formula & symmetry & system & functional & remark & VBM depth below vacuum [eV] & measured \\
\hline
Cs2SnI6 (cesium tin(IV) iodide) & Fm-3m & (111) slab, slab thickness = 20.9 Å & PBE & - & 5.70 & Cs2SnI6 (Fm-3m): ionisation energy = 5.94 eV (powder, 300 K, UPS) \\
AlIn2P3 & Imm2 & (010) slab, slab thickness = 6.1 Å & HSE06@PBE & - & 5.66 & - \\
ordered MoS1.5Se0.5 & C2/m & 2D form, 2 monolayers & HSE06@PBE & - & 5.85 & - \\
NaLaS2 (sodium lanthanum sulfide) & I41/amd & (110) slab, slab thickness = 4.1 Å & PBEsol & - & 4.94 & - \\
As2Se3 (arsenic triselenide) & C2/m & 2D form, 2 monolayers & HSE06 & - & 5.52 & - \\
ordered CaSe0.5Te0.5 & R3m & (11-20) slab, slab thickness = 4.7 Å & r2SCAN & - & 5.57 & - \\
monoclinic HfO2 & P21/c & (010) surface, 5.2 Å film & PBEsol & - & 3.86 & - \\
AlAuC2N4 & C2/m & (010) slab, slab thickness = 4.8 Å & PBE & - & 5.79 & - \\
ordered MgSn0.5Si0.5N2 & I-4 & (100) slab, slab thickness = 4.7 Å & PBE & - & 4.38 & - \\
HgK2O2 & I4/mmm & (100) slab, slab thickness = 3.9 Å & PBEsol & - & 2.80 & - \\
CoP2 (cobalt diphosphide) & P21/c & (010) slab, slab thickness = 11.1 Å & PBE & - & 5.14 & - \\
Sn2HfS6 & - & 2D form & HSE06@PBE & - & 7.43 & - \\
SnGe3I8 & R-3m & sheet, 3 layers & r²SCAN+rVV10 & - & 5.90 & - \\
ordered Sc0.75Ga0.25N & I4/mmm & (100) slab, slab thickness = 11.2 Å & PBE & - & 3.86 & - \\
CsCNS & Pnma & (100) slab, slab thickness = 7.9 Å & PBE0@PBE & - & 6.55 & - \\
tetragonal gamma-lithium aluminate & - & (001) slab, slab thickness = 9.4 Å & rSCAN & - & 6.68 & - \\
CuRbTe & P4/nmm & (100) slab, slab thickness = 7.1 Å & HSEsol & - & 3.66 & - \\
Li2O (lithium oxide) & Fm-3m & (111) slab, slab thickness = 7.9 Å & PBEsol & - & 3.97 & - \\
MgTe (magnesium telluride) & Fm-3m & (001) slab, slab thickness = 17.9 Å & HSEsol & - & 5.44 & - \\
PbFCl-type SrFBr & - & (100) slab, slab thickness = 8.3 Å & PBE0@PBE & - & 7.24 & - \\
2H-copper gallium oxide & - & (10-10) slab, slab thickness = 10.2 Å & PBEsol & - & 5.00 & - \\
alpha-tin monosulfide & - & 2D form, 3 monolayers & LDA & - & 4.66 & SnS (Pnma): ionisation energy = 4.71 eV (single crystal, 300 K, XPS) \\
ordered HgSe0.5Te0.5 & P3m1 & (11-20) slab, slab thickness = 4.5 Å & PBE+D3(BJ) & - & 5.20 & - \\
ordered Ga0.5Al0.5N & P3m1 & (11-20) slab, slab thickness = 6.3 Å & PBEsol & - & 5.91 & - \\
BiSbS3 & - & 2D form & rSCAN & doubtful & 5.93 & - \\
Al3As2Sb & Imm2 & (100) slab, slab thickness = 8.3 Å & HSE06 & - & 5.66 & - \\
Ge3SSeTe & Cm & (010) slab, slab thickness = 5.9 Å & PBEsol & - & 4.78 & - \\
ordered MgS0.25Se0.75 & P-6m2 & (11-20) slab, slab thickness = 8.9 Å & LDA & - & 5.66 & - \\
PtZrSn2S4Se4 & - & neutral V_{Sn} in a sheet, 36-atom host supercell & r2SCAN & - & 6.01 & - \\
Ga2TeSe & P-3m1 & sheet, 1 layer & HSE06@PBE & doubtful & 5.80 & - \\
hexagonal lithium iodate & - & (10-10) slab, slab thickness = 9.4 Å & PBEsol & - & 6.51 & - \\
Al2Ga2GeO8 & C2/m & (001) slab, slab thickness = 7.6 Å & PBEsol & - & 6.75 & - \\